Mo2Ru3Ir2Rh in Amm2 was studied in GGA-PBEsol, where its enthalpy of formation equals -0.2 eV/atom. tetragonal NaZnAsO4 (sodium zinc arsenate) in I-4, No. 82 was studied in LDA, where its conduction-band effective mass equals 0.43 m_e. Within GGA-PBEsol, ZnSnSbBi in R3m is found to have a C13 of 26.07 GPa, a C33 of 65.27 GPa, a C44 of 15.44 GPa, a Poisson's ratio (Voigt–Reuss–Hill average) of 0.335, a longitudinal wave speed c_L in a polycrystal of 3.088 km/s and a transverse elastic wave velocity in the polycrystal of 1.537 km/s. rhombohedral ScInS2 in R3m, No. 160 was studied in TASK, where its reciprocal of the direction-averaged inverse hole effective mass equals 0.341 m_e. Within GGA-PBEsol, Heusler ZrCu2In is found to have a C44 of 78.79 GPa, a Poisson's ratio (Voigt–Reuss–Hill average) of 0.316, a longitudinal wave speed c_L in a polycrystal of 4.890 km/s, a transverse elastic wave velocity in the polycrystal of 2.538 km/s and a Debye temperature (elastic) of 335.7 K. Within r²SCAN, cubic AuInPd in F-43m, No. 216 is found to have a N(E) within ~0.4 eV of E_F of 0.426 states/eV per atom and a highest Gamma-point phonon wavenumber of the calculated cell of 166.9 cm⁻¹. Ni2AuPb in P4/mmm was studied in LDA (remark: without LO-TO splitting), where its highest optical phonon frequency at Γ equals 199 cm⁻¹. Within r²SCAN, rhombohedral Li2LaO6I in R-3, No. 148 (external pressure of 8 GPa) is found to have a lattice constant a of 5.039 Å, a lattice parameter c of 16.02 Å, a D_calc of 5.314 g cm⁻³, a mean nearest-neighbour (NN) spacing of 1.920 Å and a ⟨d_NN⟩ (La site, 6-fold coordination) of 2.381 Å. Within LDA, cubic MnRu2As in Fm-3m, No. 225 is found to have a calculated E_g of 0.0 eV. Within GAM, cubic TaNb3Co4Si4 in P-43m, No. 215 is found to have a longitudinal wave speed c_L in a polycrystal of 6.975 km/s, a transverse elastic wave velocity in the polycrystal of 3.994 km/s and a Debye temperature (elastic) of 542.8 K. scheelite lutetium orthovanadate (external pressure of 10 GPa) was studied in HLE16, where its calculated smallest valence-to-conduction band gap at the same k-point equals 2.586 eV. In the lab, LuVO4 (I41/amd) at ambient pressure shows a band gap of 3.76 eV (optical absorption). Within MS0, cubic ZrRuRhGa in F-43m, No. 216 is found to have a N(E) within ~0.2 eV of E_F of 0.065 states/eV per atom. Within PET-OMAD-S+D3(BJ) (machine-learned potential), monoclinic TlPS2Se2 in C2, No. 5 is found to have a K_0 of 28 GPa. Within HSE06+D3(BJ), InAlS3 in R3m (+2.25% biaxial strain in the (0001) plane, other dimensions held) is found to have a calculated E_g of 2.6 eV. Within PET-MAD-S 1.6 (machine-learned potential), trigonal In2Ga2NSb3 in P3m1, No. 156 (strained +1.2% in shear between [11-20] and [0001]) is found to have a lowest Γ-point phonon frequency excluding acoustic modes (imaginary reported as negative) of 31.84 cm⁻¹. orthorhombic MgIr3 in Imm2, No. 44 was studied in GGA-PBEsol (remark: without LO-TO splitting), where its highest optical phonon frequency at Γ equals 346 cm⁻¹.